Simulation summary

| Crystal | Space group | System | Method | V/N [Å³ per atom] | measured |
|---|---|---|---|---|---|
| YSAG (yttrium scandium aluminum garnet) | - | - | r2SCAN meta-GGA | 11.7 | volume = 11.55 Å³/atom (diffraction) |
| cobalt platinum oxide (CoPtO3) | R-3, No. 148 | - | r²SCAN+U | 10.8 | - |
| gallium tin arsenide (GaSn3As5) | P222, No. 16 | - | r²SCAN+rVV10 | 26.4 | - |
| silver selenide (Ag4Se) | P-6, No. 174 | - | r²SCAN+rVV10 | 19.8 | - |
| niobium boride (Nb4B) | Pmmm, No. 47 | - | r2SCAN meta-GGA | 15.4 | - |
| BiCrGeO5 | Pbam | - | r²SCAN+U+rVV10 | 11.6 | - |
| InO5SiTb | P-1, No. 2 | - | r²SCAN+rVV10 | 12.3 | - |
| Au3BO4 | C2, No. 5 | - | r2SCAN meta-GGA | 14.1 | - |
| PSbV | Pmm2, No. 25 | - | r²SCAN+rVV10 | 18.7 | - |
| Cs2BaTiSe5 | Pnma | - | rev-vdW-DF2 | 37.9 | - |
| YAsO4 (yttrium arsenate) | Cmcm, No. 63 | - | r2SCAN meta-GGA | 14.4 | YAsO4 (I41/amd): volume = 12.40 Å³/atom (diffraction) |
| Lu2O3 (lutetia) | R-3c, No. 167 | spin-unpolarized | HSE06 hybrid DFT | 13.7 | Lu2O3 (I213): volume = 14.02 Å³/atom (diffraction) |
| molybdenum nickel phosphide (MoNi4P) | C2/m, No. 12 | - | r2SCAN meta-GGA | 11.4 | - |
| Cr2O5P | C2/c, No. 15 | - | r²SCAN+U | 11.2 | - |
| yttrium bismuth oxide (Y2BiO5) | P2_1/c, No. 14 | - | r²SCAN+rVV10 | 14.6 | - |
| CuInAlTe4 | C2221 | - | r²SCAN+rVV10 | 31.5 | - |
| manganese nickel silicide (Mn3NiSi4) | R3, No. 146 | - | r2SCAN meta-GGA | 11.4 | - |
| CaNi4Si4 | I4/m | - | r2SCAN meta-GGA | 14.5 | - |
| cobalt nickel germanide (Co6NiGe) | Fm-3m, No. 225 | - | r2SCAN meta-GGA | 11.1 | - |
| sodium lithium magnesium phosphide (NaLiMg2P2) | F-43m, No. 216 | - | r²SCANh | 19.5 | - |
| Na2OsF7 | Fd-3m | - | r²SCAN+rVV10 | 12.7 | - |
| InTa3N6 | P-31m | - | r2SCAN meta-GGA | 13.5 | - |
| platinum iridium oxide (PtIr2O6) | P2/m, No. 10 | - | r2SCAN meta-GGA | 10.7 | - |
| barium platinum oxide (BaPt2O5) | P-3m1, No. 164 | - | r2SCAN meta-GGA | 14.2 | - |